Ge7S2Se2Te3 in R-3m | HSE12 | calculated band gap 0.58 eV
magnesium orthosilicate (Mg2SiO4) in P-3m1, (0001) plane strained biaxially by +3% | DD-RSH-CAM | calculated band gap 8.84 eV [experiment: unstrained Mg2SiO4 (forsterite, Pnma): band gap = 8.4 eV (single crystal)]
BiN2F5 in Immm | HSE06+D3(BJ) | calculated band gap 4.68 eV
HfAs in P4/nmm | HISS | calculated band gap 0.00 eV
HgCdZn2S3Se in Pm, (001) plane strained biaxially by +2.4% | evGW0@r2SCAN | calculated band gap 1.57 eV
Sn3S5Te in P3m1, at the lattice parameters of Zr3S5Te | optB88-vdW | calculated band gap 0.00 eV
InGaN2 in Pmn21 | HSE | calculated band gap 1.54 eV [experiment: In0.5Ga0.5N (alloy, wurtzite, P63mc): band gap = 1.75 eV (film, 295 K, optical absorption)]
CdCN2 in R-3m | MN12-SX | calculated band gap 3.29 eV
Al2Nb2Ti in P4/mbm, at the lattice parameters of TiMo2Al2 | HSEsol+SOC | calculated band gap 0.00 eV
K3ClBr2 in P-3m1 | rSCAN | calculated band gap 5.09 eV
AuPd2Ba in R-3m | HSE | calculated band gap 0.00 eV
In2CdAu9 in P-3m1 | HSE | calculated band gap 0.00 eV